formula	space group	system	lab value	theory	remark	result
(11-20) hexagonal GaTi4C2S surface	P-6m2	4.7 Å film	-	DFT-r2SCAN	-	work function φ 3.83 eV
trigonal ordered In0.25Ga0.75N	P3m1	neutral Ga vacancy (site 1 of 6), 48-atom cell	In0.25Ga0.75N (alloy, wurtzite, P63mc): band gap = 2.71 eV (film, spectroscopic ellipsometry)	DD-RSH-CAM	doubtful	computed maximum bandgap in the neighbourhood of the Fermi energy 0.674 eV
ramsdellite-type TiO2	-	-	-	DFT-PBEsol	-	median optical transition energy 5.572 eV
(100) tetragonal ZrCaP surface	P4/nmm	18.5 Å film	-	DFT-HSE06	-	computed band gap 0.00 eV
tetragonal ordered Hf0.75Zr0.25O2	I-42m	Sc at the Zr position, 1 in 5	-	optB86b-vdW	doubtful: it includes the strain energy of another functional's geometry	energy of substitution 2.59 eV
(11-20) rhombohedral BaLi4As2 surface	R-3m	11.1 Å film	-	DFT-r2SCAN	-	surface energy 0.76 J/m2
(11-20) rhombohedral CrFrSe2 surface	R-3m	3.9 Å film	-	HISS	doubtful: it includes the strain energy of another functional's geometry	surface energy 0.23 J/m2
In3Al2As4Sb	Imm2	-	-	DFT-HSE06	-	computed band gap 0.89 eV
tetragonal AlNi2O4	I41/amd	Si at the Al position, 1 in 4	-	mBEEF	-	electronic density of states near the Fermi level (within about 0.4 eV) 0.363 states/eV per atom; spin polarization P close to the Fermi level 94.92 %; total magnetization of the cell 13 μ_B; largest on-site spin moment 1.452 μ_B
rock-salt HfN	Fm-3m	Cd substituting for Hf, 6.25% Cd	-	DFT-PBEsol	-	electronic density of states near the Fermi level (within about 0.4 eV) 0.284 states/eV per atom
monoclinic 1T'-WTe2	-	sheet, 4 layers	-	rVV10	-	cleaving energy 0.46 J/m2
(100) tetragonal HgK2GeSe4 surface	I-42m	15.9 Å film	-	r2SCAN+SOC	-	computed min. direct gap 1.980 eV
tetragonal La2BaO2	I4/mmm	-	-	DFT-PBEsol	-	computed band gap 0.00 eV
(11-20) O3-type TiNaS2 surface	-	10.4 Å film	-	HISS	-	work function φ 3.79 eV
rhombohedral Mo3Zr3N4	R32	W at the Zr position, 1 in 12	-	DFT-r2SCAN	-	a-axis lattice constant 5.272 angstrom; c 15.69 angstrom; doped-site bond distance d_avg, averaged over the 4 nearest neighbours 2.180 angstrom; atomic volume change ΔΩ/Ω0 -0.924 %
(110) tetragonal ordered Ta0.25Nb0.75Ru surface	P4/mmm	8.6 Å film	-	PET-OMAD-S (machine-learned potential)	-	surface energy 2.33 J/m2